DFT results

According to GGA-PBEsol, Ir3TiSiGe (P-6m2, no. 187) (at the lattice parameters of TiNi3SiGe) has a calculated energy band gap of 0.0 eV. According to r2SCAN+rVV10, CrSeBr (C2/m, no. 12) has a calculated energy band gap of 1.2 eV. According to r2SCAN0, MoWO6 (R3m, no. 160) (ε_biax = -0.5% in the (0001) plane) has a calculated energy band gap of 4.3 eV. According to r2SCANh, AgLi5S4 (C2/m, no. 12) has a calculated energy band gap of 0.8 eV. Experimentally, unstrained ZrGe (Pnma) has a band gap of 0 eV (metallic, no gap). According to r²SCAN, ZrGe (Pnma) (-0.75% biaxial strain in the (001) plane) has a calculated energy band gap of 0.0 eV. According to BEEF-vdW, Hf3YN4 (P63/mmc, no. 194) has a calculated energy band gap of 0.0 eV. According to rVV10, C10H22MgN4O16P4 (P-1, no. 2) (at p = 8 GPa) has a calculated energy band gap of 4.2 eV. At the HSEsol level, AlSc3Zn2O8 (R-3m, no. 166) (at the lattice parameters of Zn2Ga3AlO8) shows a calculated energy band gap of 5.4 eV. At the HSE level, MnCd2PN4 (Amm2, no. 38) (at the lattice parameters of Zn2MnPN4) shows a calculated energy band gap of 1.4 eV. According to GLLB-SC, Ca5SrSe6 (C2/m, no. 12) has a calculated energy band gap of 4.2 eV. According to GGA-PBEsol, ReNa2F6 (P-3m1, no. 164) has a calculated energy band gap of 1.2 eV. According to PBE0, LiPO2 (P21/m) has a calculated energy band gap of 5.5 eV. At the BEEF-vdW level, Co4Hf6Si3Ge3 (Amm2, no. 38) shows a calculated energy band gap of 0.0 eV. According to r2SCAN+D3(BJ), C6H6GaIO2 (P-1, no. 2) has a calculated energy band gap of 3.4 eV. According to HSE, Cu3AsTe4 (I-42m, no. 121) (at the lattice parameters of Cu3SbTe4) has a calculated energy band gap of 0.0 eV. At the evGW0@r2SCAN level, BiBaSe2F (P4/nmm, no. 129) (+0.5% axial strain in the [110] direction) shows a calculated energy band gap of 0.8 eV. Experimentally, N2 (Pa-3) has an optical gap of 8.5 eV (film, 6 K, VUV absorption). According to B3PW91, N (P-1, no. 2) has a calculated energy band gap of 9.3 eV. According to HSE12s+SOC, Pt3ZrSr2Sb4 (P-4m2, no. 115) has a calculated energy band gap of 0.0 eV. According to r²SCAN, MoNaF6 (Fm-3m, no. 225) has a calculated energy band gap of 0.0 eV. According to HSE, VNbNa2S4 (P-6m2, no. 187) has a calculated energy band gap of 0.5 eV. At the OFR2 level, InCd6Sb (I4/mmm, no. 139) (at the lattice parameters of Au6InSb) shows a calculated energy band gap of 0.0 eV. According to r2SCAN+rVV10, In2PdNi (Pmm2, no. 25) has a calculated energy band gap of 0.0 eV. At the WC level, Ti2Ag5 (I4/mmm) shows a calculated energy band gap of 0.0 eV. At the PBEsol+DMFT level, GaPdRhTi (F-43m, no. 216) shows a calculated energy band gap of 0.0 eV.